We ran HSE06 on Ga1 I3 Na2 (C2/m, no. 12) (Immm-type ordering) and found that its volume is 35.2 Å³/atom.
When Ti3Pt (Pm-3m) is calculated with HSE06, the calculated band gap is 0.00 eV. Measurements on Ti3Pt (A15) find a band gap of 0 eV (a metal, no gap).
When Fe14AlSn (Cmmm) (-2% biaxial strain in the (010) plane) is calculated with r2SCAN, the density of states within about 0.4 eV of the Fermi level is 0.606 states/eV per atom, the spin polarisation near the Fermi level is -45.08 % and the largest spin moment on one atom is 2.885 μB.
When C1 Ti2 Zr1 (Cmmm, no. 65) is calculated with r2SCAN, the density of states within about 0.2 eV of the Fermi level is 0.779 states/eV per atom and the mean Fermi velocity is 2.998 10⁵ m/s.
We ran r2SCAN on orthorhombic potassium aluminate (+1.6% biaxial (001) strain at constant perpendicular cell length) and found that its static permittivity is 8.4.
We ran r²SCAN+SOC on HgFeRh4Al2 (P4/mmm) and found that its calculated band gap is 0.00 eV.
When MgZn3STe3 (Amm2) (-1% uniaxial strain along [100]) is calculated with PET-OMat-S (machine-learned potential), the energy relative to the unstrained cell is 0.458 meV/atom and the uniaxial stress, positive in tension is -0.517 GPa.
When ScInGaCoO6 (R3) is calculated with r2SCAN (remark: doubtful), the calculated band gap is 2.25 eV.
We ran PBEsol on Ag1 S2 Y1 (C2/m, no. 12) and found that its hole mass (harmonic mean over directions) is 0.436 m_e, its shear modulus (Hill average) is 22.52 GPa, its Young's modulus (Hill average) is 59.81 GPa, its Poisson's ratio (Hill average) is 0.328 and its longitudinal speed of sound in a polycrystal is 4.252 km/s.
We ran PET-OMat-S (machine-learned potential) on CrWB4 (P6/mmm) and found that its lowest optical phonon at the zone centre (negative if imaginary) is -33.21 cm⁻¹.
When C6H12Se2 (P-1, no. 2) (at p = 2 GPa) is calculated with LDA, the mean electron mass is 2.28 m_e.
We ran PBEsol+DMFT on VNiBi (P63/mmc) (remark: not the ground state) and found that its calculated band gap is 0.00 eV.
We ran DD-r²SCANH on NaTaF6 (sodium hexafluorotantalate) (R-3m, no. 166) and found that its onset of strong absorption (10 per μm) is 12.61 eV, its reflectance at 589 nm is 2.148 %, its refractive index at 589 nm is 1.343, its extinction coefficient at 589 nm is 0.000, its refractive index at 193 nm is 1.386 and its extinction coefficient at 193 nm is 0.000.
When Hf1 Sn1 Te8 Zr2 (P2/m, no. 10) is calculated with HSE06+D3(BJ), the density of states within about 0.4 eV of the Fermi level is 0.214 states/eV per atom.
When Ni1 Ru2 Sn1 (P4/mmm, no. 123) is calculated with HISS, the volume is 13.9 Å³/atom.
When ThCr2Si2-type BaCu2S2 (sheared by +1.8% between the [001] and [100] axes) is calculated with PBE0, the calculated band gap is 1.54 eV. Experiment gives unstrained BaCu2S2 (phase not stated) a band gap of 2.3 eV.
We ran PBEsol on In1 Mg1 Zr1 (P4/nmm, no. 129) (remark: without LO-TO splitting) and found that its top optical phonon is 218 cm-1.
When Ca2 Si1 Te4 (P21/m, no. 11) is calculated with HSE06, the energy of formation is -0.99 eV/atom.
When rocksalt cadmium telluride (-0.75% isotropic strain within the (111) plane) is calculated with LAK, the density of states within about 0.2 eV of the Fermi level is 0.427 states/eV per atom, the mean Fermi velocity is 4.489 10⁵ m/s, the energy relative to the unstrained cell is 0.797 meV/atom and the mean in-plane stress, positive in tension is -0.557 GPa.
When La3 N3 Ni1 (P4/mmm, no. 123) is calculated with MACE-MPA-0 (machine-learned potential), the bulk modulus is 108 GPa.
We ran optPBE-vdW on Np2 Rh2 Sn1 (P4/mbm, no. 127) and found that its net moment is 1.36 μB/atom.
We ran rVV10 on C6F4I2 (P21/c) and found that its volume is 17.2 Å³/atom. Experiment gives it a volume of 17.39 Å³/atom (180 K, diffraction).
When F14 In2 Lu1 Sc3 (Imm2, no. 44) is calculated with PBEsol, the onset of strong absorption (10 per μm) is 4.435 eV, the reflectance at 589 nm is 8.075 %, the refractive index at 589 nm is 1.794, the extinction coefficient at 589 nm is 0.000, the refractive index at 193 nm is 1.639 and the extinction coefficient at 193 nm is 0.310.
We ran SOGGA on Fe2Pd3Pt2Ni (Amm2) (-3% uniaxial strain along [010]) and found that its net moment is 0.96 μB/atom.